DFT results

[r2SCAN] Rb4H2O2BrCl (Pm): mean separation ⟨d⟩ between bromine and its 11 closest neighbors = 3.491 Å, mean separation ⟨d⟩ between chlorine and its 11 closest neighbors = 3.458 Å
[PBEsol] inverse perovskite Er3InN: calculated VBM–CBM gap = 0.00 eV
[r2SCAN] ordered BeCdSe0.5S1.5 (Pm, No. 6): mean bond length between the Be site and its 4 nearest neighbours = 2.197 Å
[PET-OMat-S+D3(BJ) (machine-learned potential)] ordered Cd0.4Zn0.6S0.2Se0.8 (R3m, No. 160), -4.5% (11-20) biaxial strain: E(ε) − E(0) = 29.56 meV atom⁻¹, average of the two in-plane principal stresses (tension taken as positive) = -4.181 GPa
[optB88-vdW] MgZrFe4 (F-43m, No. 216): DOS within ~0.2 eV of E_F = 0.803 states/eV per atom, spin polarization near the Fermi level = 5.62 %, highest spin magnetic moment among all atomic sites = 1.655 μB
[PET-OMat-S (machine-learned potential)] YOs2Al2B (P4/mmm, No. 123): G_Hill = 94.21 GPa, modulus of elasticity (Hill average) = 235.2 GPa, c11 = 390.1 GPa, c12 = 75.57 GPa, c13 = 56.81 GPa, c33 = 267.7 GPa
[PET-MAD-S 1.6 (machine-learned potential)] Ra3SrS4 (Cmmm, No. 65): B_0 = 49 GPa
[BLYP] CaPtF (R-3m, No. 166) (remark: doubtful: it includes the strain energy of another functional's geometry): E_f = -2.46 eV atom⁻¹
[r2SCAN] stannite-type Cu2CdSnSe4, under uniaxial strain of +3% in the [001] direction: unit cell dimension a = 5.785 Å, unit-cell parameter c = 11.81 Å, crystal density = 5.662 g/cm3, average nearest-neighbour interatomic distance = 2.477 Å, minimum distance from Cd to its nearest neighbors = 2.662 Å, longest Cd–neighbour distance in the first coordination sphere = 2.662 Å; vs observed: unstrained Cu2CdSnSe4 (tetragonal, I-42m): a = 5.834 Å, density = 5.78 g/cm³ (calculated from lattice parameters, X-ray)
[LDA] MgMn2Se2Te (Imm2, No. 44), constrained to the MgZn2Se2Te lattice: net spin moment = 1.66 Bohr magnetons per atom
[rev-vdW-DF2] Ir (I4/mmm, No. 139): atomic volume = 14.8 Å³ per atom; vs observed: Ir (Fm-3m): volume = 14.15 Å³/atom (diffraction)
[PET-OMat-S (machine-learned potential)] NbRh3 (Pm-3m), -1.5% biaxial strain in the (110) plane: E(ε) − E(0) = 10.75 meV atom⁻¹, average of the two in-plane principal stresses (tension taken as positive) = -7.880 GPa
[r2SCAN] Cu3AgBr4 (P-43m, No. 215): atomic volume = 24.4 Å³ per atom
[HSEsol] Ag2CdSiSe4 (I-42m, No. 121): calculated lowest direct bandgap = 1.390 eV
[PET-OMat-S (machine-learned potential)] ordered YHf0.5Ti1.5Ir2 (C222, No. 21): transverse elastic wave velocity in the polycrystal = 1.829 km/s, θ_D from elastic constants = 226.6 K
[PET-OMAD-S (machine-learned potential)] InAl3P2As2 (P-4m2), -1% uniaxial strain along [110]: atomic volume = 22.7 Å³ per atom